Computed values

SiO2 [Ibam] by DFT-r2SCAN (remark: has imaginary modes) => electronic dielectric constant 2.35, refractive index n 1.53, birefringence Δn 0.010, sub-bandgap reflectance 0.044, electronic polarisability 2.87 Å³ per formula unit, highest polar LO phonon frequency 1274 1/cm [lab value: SiO2 (phase not stated): electronic permittivity 2.3 (square of refractive index), refractive index 1.55 (average index); SiO2 (quartz (amethyst), P3121): size of the birefringence 0.009 (single crystal)]
ZnBeSe2 [Pmc21] by DFT-r2SCAN => electronic dielectric constant 5.94, phonon contribution to the static permittivity 2.55, refractive index n 2.44, birefringence Δn 0.040, sub-bandgap reflectance 0.175, electronic polarisability 11.8 Å³ per formula unit
CaBi2O4 [C2/m] by DFT-HSE06 => electronic dielectric constant 4.45, refractive index n 2.11, birefringence Δn 0.329, sub-bandgap reflectance 0.127, electronic polarisability 15.1 Å³ per formula unit
pabstite (BaSnSi3O9) by DFT-HSE06 => electronic dielectric constant 2.68, refractive index n 1.64, birefringence Δn 0.019, sub-bandgap reflectance 0.059, electronic polarisability 16.8 Å³ per formula unit [lab value: refractive index 1.674 (pabstite, at 589 nm, along c)]
SrSe2 [I4/mcm] by DFT-HSE06 => electronic dielectric constant 5.91, refractive index n 2.43, birefringence Δn 0.416, sub-bandgap reflectance 0.174, electronic polarisability 12.2 Å³ per formula unit
Mg2B2O5 [P21/c] by DFT-HSE06 => electronic dielectric constant 2.64, refractive index n 1.63, birefringence Δn 0.065, sub-bandgap reflectance 0.057, electronic polarisability 7.21 Å³ per formula unit [lab value: refractive index 1.639 (suanite, at 589 nm, biaxial crystal)]
Sb2Te2O7 [C2/m] by r2SCAN and r2SCAN+rVV10 (remark: has imaginary modes) => electronic dielectric constant 4.80, refractive index n 2.19, birefringence Δn 0.381, sub-bandgap reflectance 0.139, electronic polarisability 23.4 Å³ per formula unit, highest polar LO phonon frequency 784 1/cm
orthorhombic cesium sulfate by DFT-HSE06 => electronic dielectric constant 2.42, refractive index n 1.56, birefringence Δn 0.006, sub-bandgap reflectance 0.047, electronic polarisability 10.9 Å³ per formula unit [lab value: refractive index 1.564 (at 589 nm)]
Li4Be3(PO4)3Cl [P-43n] by DFT-r2SCAN => electronic dielectric constant 2.41, phonon contribution to the static permittivity 2.62, refractive index n 1.55, birefringence Δn 0.000, sub-bandgap reflectance 0.047, electronic polarisability 19.7 Å³ per formula unit
La4Zr3O12 [P-1] by DFT-HSE06 => electronic dielectric constant 4.07, refractive index n 2.02, birefringence Δn 0.049, sub-bandgap reflectance 0.114, electronic polarisability 34.4 Å³ per formula unit
SnSe2 (tin diselenide) [R-3m] by r2SCAN and r2SCAN+rVV10 => electronic dielectric constant 8.19, phonon contribution to the static permittivity 6.89, refractive index n 2.86, birefringence Δn 0.620, sub-bandgap reflectance 0.233, electronic polarisability 13.5 Å³ per formula unit [lab value: SnSe2 (CdI2 type, P-3m1): size of the birefringence 0.38 (single crystal, at 1000 nm); SnSe2 (P-3m1): electronic permittivity 9.4 (along c), refractive index 2.88 (at 589 nm, least principal value)]
BaGeV2O8 [C2/m] by DFT-r2SCAN => electronic dielectric constant 3.57, phonon contribution to the static permittivity 6.89, refractive index n 1.89, birefringence Δn 0.077, sub-bandgap reflectance 0.095, electronic polarisability 19.4 Å³ per formula unit
RuSi2 [Cmce] by DFT-HSE06 => electronic dielectric constant 16.3, refractive index n 4.04, birefringence Δn 0.138, sub-bandgap reflectance 0.364, electronic polarisability 8.34 Å³ per formula unit
cinnabar-type mercury telluride by r2SCAN and r2SCAN+rVV10 => electronic dielectric constant 14.6, phonon contribution to the static permittivity 18.2, refractive index n 3.82, birefringence Δn 0.548, sub-bandgap reflectance 0.343, electronic polarisability 12.1 Å³ per formula unit [lab value: HgTe (F-43m): electronic permittivity 14.1 (1.4e+18 carriers per cm³, 296 K, n-type, background value at plasma edge, zero field, infrared plasma reflection), refractive index 3.7]
KMn2O(HPO4)(PO4) [P21/m] by r2SCAN+U and HSE06 => electronic dielectric constant 3.13, phonon contribution to the static permittivity 4.49, refractive index n 1.77, birefringence Δn 0.040, sub-bandgap reflectance 0.077, electronic polarisability 18.1 Å³ per formula unit
Pr2Fe2O3S2 [I4/mmm] by DFT-HSE06 => electronic dielectric constant 5.58, refractive index n 2.36, birefringence Δn 0.150, sub-bandgap reflectance 0.164, electronic polarisability 20.8 Å³ per formula unit